Computed values

HSE06 gives Cd substituting for Ga in Cu2GaAlO4 in P-3m1 (1 in 4) a computed maximum bandgap in the neighbourhood of the Fermi energy of 2.294 eV, a computed HOMO-LUMO gap of 0.000 eV, a net magnetic moment of the simulation cell (spin only) of 1 μB and a max. atomic spin moment ms of 0.132 μB. As measured, undoped CuAl0.5Ga0.5O2 (alloy, R-3m) has a band gap of 2.84 eV (optical absorption). PBE gives LiBeAs in P4/nmm a mean atomic volume of 14.5 A^3/atom. Experimentally, it has a volume of 14.57 Å³/atom (diffraction). PBE predicts that the zinc-blende CdSe(1 1 0) surface (4.4 Å thick) has a mean nearest-neighbour distance of 2.603 Å, a slab thickness d between the centres of the outermost atoms of 2.623 Å and a shortest interatomic contact of 2.603 Å. optB86b-vdW gives a 2D form of WSSe in Pm (1 monolayer) a computed electronic band gap of 1.79 eV. Experiment gives WSSe (P3m1) an optical gap of 1.89 eV (film, 1 layer, 4 K, reflectance contrast and photoluminescence). PBE predicts that B6P5N in P31m has a compression modulus of 182 GPa. PBE gives a neutral vacant silicon site in GeSiCSn in R3m (28 atoms/cell) an average DOS within approximately ±0.4 eV of the Fermi level of 0.192 states/eV per atom. r²SCAN predicts that the (001) surface of rock-salt MgSe in Fm-3m (10.9 Å film) has an EA of 2.97 eV. PBE gives the Al3CuCoRu(0 1 0) surface in Amm2 (4.1 Å thick) a vacuum work function of 4.68 eV.